Simulation summary

1. orthorhombic KAlO2, biaxial ε_∥ = -0.8%, (001) plane: DD-r2SCANH calculated smallest direct gap 8.264 eV
2. C12H12Cl4N2Pd in No. 2: HISS calculated smallest direct gap 2.935 eV
3. YInOS2 in No. 129: HSE calculated smallest direct gap 2.295 eV
4. CuBiO2 in Pma2: B3PW91 calculated smallest direct gap 2.279 eV
5. SNF in No. 114, pressurized to 3 GPa: rev-vdW-DF2 calculated smallest direct gap 3.303 eV
6. Mg3Cd2ZnTe6 in No. 115, +1% [001] uniaxial strain: HSE calculated smallest direct gap 2.317 eV, energy relative to the unstrained cell 0.243 meV/atom, uniaxial stress, positive in tension 0.268 GPa
7. moganite (SiO2) in C2/c, -3% uniaxial strain along [100]: DD-r2SCANH calculated smallest direct gap 10.58 eV [observed: unstrained SiO2 (P42/mnm): optical gap 8.75 eV (single crystal, 290 K, optical absorption threshold)]
8. CuAgTlAlS4 in No. 82: LMBJ calculated smallest direct gap 0.729 eV
9. Mg5ZnSSe5 in No. 146: evGW0@r2SCAN calculated smallest direct gap 4.378 eV
10. Cd2HgS2Te in No. 8, pressurized to 3 GPa: r²SCAN calculated smallest direct gap 0.552 eV
11. C12H14Cl4N4O2Pt in No. 2: rVV10 calculated smallest direct gap 1.467 eV
12. CsNa4Cl5 in No. 71: LDA calculated smallest direct gap 4.396 eV
13. SrCu2SiS4 in I-42m: evGW@r2SCAN calculated smallest direct gap 2.615 eV, median energy of the optical transitions 7.293 eV [observed: SrCu2SiS4 (P31): smallest direct gap 3.4 eV (powder, diffuse reflectance)]
14. Sn9Ge3Si8 in C2: B1WC calculated smallest direct gap 0.483 eV
15. SrAg2SnSe4 in No. 121, same cell size and shape as CaAg2SnSe4: GGA-PBEsol calculated smallest direct gap 0.593 eV
16. SnGeSi8 in No. 44, +2% [001] uniaxial strain: HSE calculated smallest direct gap 0.923 eV, energy relative to the unstrained cell 3.285 meV/atom, uniaxial stress, positive in tension 2.485 GPa